Computed values

We ran r2SCAN+rVV10 on Hg<sub>3</sub>BeTe<sub>4</sub> [P-43m, no. 215] and found that its density is 7.46 g cm⁻³, its energy above the lowest-energy combination of other phases is 28 meV per atom and its atomisation energy per atom is 2.22 eV/atom. We ran r2SCAN on the (130) surface of YAlC [Cmcm, no. 63] and found that its E<sub>vac</sub> − E<sub>F</sub> is 2.8 eV. We ran an optimally tuned hybrid with spin-orbit coupling on Ba<sub>3</sub>Lu<sub>4</sub>O<sub>9</sub> [R3, no. 146] and found that its calculated E<sub>gap</sub> is 5.7 eV. Measurements on it find a band gap of 5.64 eV (powder, diffuse reflectance). When Sr<sub>3</sub>ZnNb<sub>2</sub>O<sub>9</sub> (strontium zinc niobate) [P-3m1, no. 164] is calculated with r2SCAN, the density is 5.62 g cm⁻³, the energy above the lowest-energy combination of other phases is -6 meV per atom and the atomisation energy per atom is 6.00 eV/atom. When it is measured, the density is 5.667 g/cm³ (1:2 ordered hexagonal perovskite, theoretical density from lattice parameters). We ran r2SCAN on Zr<sub>3</sub>NbC<sub>4</sub> [Cmmm, no. 65] and found that its density is 6.85 g cm⁻³, its energy above the lowest-energy combination of other phases is 1 meV per atom, its atomisation energy per atom is 7.66 eV/atom and its N(E<sub>F</sub>) is 0.21 per eV per atom. We ran r2SCAN+rVV10 on ZrCu<sub>8</sub>In<sub>3</sub> [R3m, no. 160] and found that its width of the spectral range with hyperbolic behavior is 0.00 eV, its CIELAB chroma C*<sub>ab</sub> is 5, its perceptual lightness L* is 84.7, its CIE a* is 0.00, its yellowness (b*) is 5 and its smallest principal plasma frequency ħω_p is 3.42 eV. When MnNi<sub>2</sub> [Cmmm, no. 65] is calculated with r2SCAN, the density is 8.30 g cm⁻³, the energy above the lowest-energy combination of other phases is 39 meV per atom, the atomisation energy per atom is 4.37 eV/atom and the N(E<sub>F</sub>) is 0.54 per eV per atom. When KGaTe<sub>2</sub> [I-42d, no. 122] is calculated with G₀W₀@r2SCAN, before the exciton, the calculated QP gap E<sub>g</sub> (G₀W₀, no e–h interaction) is 2.53 eV. We ran r2SCAN on Sc<sub>7</sub>Ru<sub>2</sub>Te<sub>2</sub> [Imm2, no. 44] and found that its bulk elastic modulus is 80 GPa. We ran r2SCAN with the gap of HSE06, with independent particles on K2NiF4-type K2CoF4 [I4/mmm] and found that its thin-film extinction coefficient (k) at λ = 248 nm is 0.00 and its film RI at 248 nm is 1.47. We ran r2SCAN+rVV10 on AgBF4 [Pnma] and found that its bulk elastic modulus is 49 GPa. We ran r2SCAN on Ba<sub>2</sub>ScO<sub>4</sub> [I4/mmm, no. 139] and found that its atomic volume is 17 Å3/atom. When YGeH [Cmcm, no. 63] is calculated with r2SCAN, the atomic volume is 16 Å3/atom. We ran r2SCAN on ScCoAl [Amm2, no. 38] (remark: the magnetic order is undecided) and found that its max. atomic moment is 1.68 μB, its magnetization is 0.00 T, its absolute value of the spin polarization at E<sub>F</sub> is 0.00 % and its FM stabilisation energy against the most favourable competing order is -1 meV per magnetic atom. When CaMg<sub>4</sub>Ir [Pmma, no. 51] is calculated with PBEsol, the heat of formation is -0.2 eV/atom. We ran r2SCAN+rVV10 on the (40-1) surface of Bi<sub>2</sub>SbSe<sub>4</sub> [C2/m, no. 12] and found that its surface energy γ is 0.2 J m-2. When BiSc<sub>3</sub>(BO<sub>3</sub>)<sub>4</sub> [R32, no. 155] is calculated with r2SCAN, the bulk elastic modulus is 162 GPa. We ran r2SCAN+rVV10 on the (10-10) surface of hexagonal palladium monotelluride and found that its surface energy γ is 0.7 J m-2. We ran Boltzmann equation in the hybrid HSE06+D3 on GdSbTe<sub>3</sub> [R3m, no. 160] and found that its off-diagonal share of the lattice thermal conductivity at 300 K in an HSE06 BTE calculation is 2.16 % and its HSE06 mean relative line width of the phonon modes at 300 K from the Peierls-Boltzmann equation is 1.21 %. We ran HSE06 on MgSnN2 [Pna21] and found that its calculated smallest direct gap is 2.30 eV. As measured, MgSnN2 (alloy, Fm-3m) has a band gap of 2.3 eV. We ran Boltzmann equation in r2SCAN, with Ba's mass set to 45 on Ba<sub>3</sub>Cr<sub>2</sub>S<sub>6</sub> [R-3c, no. 167] (temperature: 300, mass of: Ba, mass: 45.0) and found that its mean relative phonon linewidth at 300 K (BTE, r2SCAN, one element's mass changed) is 1.53 %, its off-diagonal share of the phonon thermal conductivity at 300 K from r2SCAN Boltzmann transport with one atomic species assigned a different mass is 12.02 %, its four-phonon scattering fraction for heat-carrying modes at 300 K from the Boltzmann transport equation with r2SCAN and an altered atomic mass for one element is 4.7 % and its mean free path above which phonons carry half of the heat at 300 K (Boltzmann transport equation, r²SCAN, altered mass for one element) is 19.2 nm. We ran r2SCAN on ZnBe3Te4 [I-42m] and found that its atomic volume is 24 Å3/atom. When ordered Cd<sub>0.2</sub>Zn<sub>0.8</sub>S [R3m, no. 160] is calculated with Boltzmann transport at a constant relaxation time (r2SCAN's bands fitted to HSE06's, with spin-orbit coupling), the n-type power factor anisotropy at 600 K (best-axis peak over worst-axis value at the same doping) is 1.1, the ratio of the maximum p-type power factor along the best axis to the worst-axis power factor at the same carrier concentration and 600 K is 15.0 and the Fermi surface complexity factor at a hole concentration of 10²¹ cm⁻³ and 600 K is 0.6. We ran HSE06 on LaMoO<sub>4</sub> [P2<sub>1</sub>/c, no. 14] (temperature: 300, grain: 20) and found that its largest principal value of the lattice thermal conductivity tensor at 300 K (HSE06, phonon BTE) is 2.42 W/m·K, its average isotopically pure lattice thermal conductivity at 300 K (BTE, HSE06) is 2.08 W/m·K, its four-phonon scattering rate normalized to the total rate for heat-carrying phonons at 300 K (BTE at the HSE06 level) is 9.2 %, its κ-weighted median phonon MFP (HSE06, BTE, 300 K) is 6.1 nm, its 300 K lattice thermal conductivity (LTC) along a from the Peierls–Boltzmann equation using HSE06 is 1.92 W/m·K and its lattice thermal conductivity κ<sub>b</sub> at 300 K from HSE06 BTE calculations is 1.89 W/m·K. When stibnite Sb2S3 [Pnma] is calculated with r2SCAN+rVV10, the density is 4.56 g cm⁻³, the energy above the lowest-energy combination of other phases is -69 meV per atom and the atomisation energy per atom is 3.26 eV/atom. In experiments on it, the density is 4.6 g/cm³ (293 K) and the cohesive energy is 3.12 eV per atom (heats of formation). We ran r2SCAN+U on Ba<sub>2</sub>Cr<sub>2</sub>Ti<sub>4</sub>O<sub>13</sub> [C2/m, no. 12] and found that its atomic volume is 13 Å3/atom. We ran r2SCAN on rutile-type zirconium oxide and found that its electronic contribution to the dielectric constant from r2SCAN is 4.67. As measured, ZrO2 (tetragonal, P42/nmc) has an electronic permittivity of 4.9 (average over directions). We ran r2SCAN+rVV10 on Tm<sub>2</sub>SnTe [I4<sub>1</sub>/amd, no. 141] and found that its density is 8.56 g cm⁻³, its energy above the lowest-energy combination of other phases is -8 meV per atom and its N(E<sub>F</sub>) is 0.14 per eV per atom. When AcAu3Ga2 [Pnma] is calculated with r2SCAN, the magnetic moment per atom is 0.0 μB per atom. We ran r2SCAN+rVV10 on KGa<sub>3</sub> [I-4m2, no. 119] and found that its calculated E<sub>gap</sub> is 0.4 eV. We ran r2SCANh on Cu3ZnV4O14 [P1] and found that its max. atomic moment is 0.74 μB, its magnetization is 0.04 T and its FM stabilisation energy against the most favourable competing order is -4 meV per magnetic atom. When YTa<sub>3</sub>O<sub>9</sub> [P2<sub>1</sub>/m, no. 11] is calculated with a calculation of effective masses (r2SCAN on HSE06's structure, without spin-orbit coupling), the smallest principal value of the conduction-band effective mass tensor is 0.64 m_e, the heaviest principal electron mass is 2.59 m_e, the m*<sub>DOS</sub>,e is 1.17 m_e, the energy separation to the next conduction band at the CBM is 0.29 eV, the minimum interband spacing to the next-higher band over near-edge electron states is 0.15 eV and the magnitude of the exchange splitting of the conduction band edge is 0.00 eV.